Calculated properties

When Nb2Ru4Mo3 (P-3m1) is calculated with DFT (PBEsol) (remark: without LO-TO splitting), the top zone-centre optical mode is 226 cm⁻¹.
We ran hybrid DFT (HSE06) on AgC2N3 (Pnma) (-3% [001] uniaxial strain, lateral dimensions fixed) and found that its calculated lowest direct bandgap is 5.161 eV.
We ran DFT (PBEsol) on BaBi2O3S3 (Cm) (remark: doubtful: the gap is so narrow that the bands may be inverted) and found that its average electron effective mass is 0.20 m₀.
When Ca3OSi (Imma) (-3.6% [010] uniaxial strain, lateral dimensions fixed) is calculated with DFT (r2SCAN), the mean NN distance is 2.465 Å, the shortest center-to-vertex distance in the Ca coordination polyhedron is 2.277 Å and the maximum distance from Ca to its first-shell neighbors is 2.356 Å.
As measured, NNb2 (P-31m) has a formation enthalpy of -255.6 kJ/mol (298.15 K, combustion bomb calorimetry). When beta-NNb2 (P-31m) is calculated with hybrid DFT (HSE06) (remark: doubtful: it includes the strain energy of another functional's geometry), the formation energy from the elements is -1.1 eV/atom.
We ran HSE12s on CaMg2Cd2 (I4/mmm) and found that its volume is 27 Å3/atom.
When AlAs6Ga5 (P3m1) is calculated with DD-r2SCANH, the calculated lowest direct bandgap is 1.514 eV.
We ran DFT (PBEsol) on Ba3MgO (Pm-3m) (under biaxial strain of -1% in the (001) plane) and found that its lowest zone-centre optic mode frequency (negative when imaginary) is 20.57 cm⁻¹.
We ran DFT (PBEsol) on GeN2Nb4P (P-6m2) and found that its ρ(300 K) is 34 uOhm cm.
When ordered Cs0.5K0.5ZnP (P-3m1) is calculated with PBEsol on HSE06 bands + SOC, the μ_n (directional avg., T = 300 K) is 84.19 cm² V⁻¹ s⁻¹, the electron mobility (⊥ c, 300 K) is 101.6 cm² V⁻¹ s⁻¹, the μ_n (∥ c, T = 300 K) is 49.37 cm² V⁻¹ s⁻¹, the orientation-averaged mobility of holes at 300 K is 48.64 cm² V⁻¹ s⁻¹, the μ_h (⊥ c, 300 K) is 71.14 cm² V⁻¹ s⁻¹ and the μ_h (∥ c, 300 K) is 3.651 cm² V⁻¹ s⁻¹.
When CuGePS (R3m) is calculated with WC (remark: without LO-TO splitting), the top zone-centre optical mode is 400 cm⁻¹.
We ran hybrid DFT (HSE06) on C2Ge2Ti3V (P3m1) and found that its volume is 13 Å3/atom.